First-principles data

Q: What does r²SCAN give for Sc6Ge2AsSe3 (C2/m)?
A: The average atomic basin volume of scandium from Bader analysis is 11.4 Å^3, the average atomic basin volume of germanium from Bader analysis is 30.4 Å^3, the average atomic basin volume of arsenic from Bader analysis is 30.0 Å^3 and the average atomic basin volume of selenium from Bader analysis is 30.0 Å^3.

Q: What does r²SCAN give for clinopyroxene ZnSiO3 (C2/c)?
A: The bulk elastic modulus is 87 GPa.
Experiment gives ZnSiO3 (C2/c) a bulk modulus of 73.9 GPa (single crystal, single-crystal X-ray P-V data to 1.92 GPa).

Task: estimate the r²SCAN+rVV10 result for RbSbS2 (P-1).
Answer: bulk elastic modulus 22 GPa

Q: What does r²SCAN give for Y3CuGa3Sn2 (P-62m)?
A: The Y 4d PDOS at E_F (states/eV/Y atom) is 0.56, the Cu 3d PDOS at E_F (states/eV/Cu atom) is 0.12, the Ga 4s PDOS at E_F (states/eV/Ga atom) is 0.050, the Ga 4p PDOS at E_F (states/eV/Ga atom) is 0.17, the Sn 5s PDOS at E_F (states/eV/Sn atom) is 0.012 and the Sn 5p PDOS at E_F (states/eV/Sn atom) is 0.23.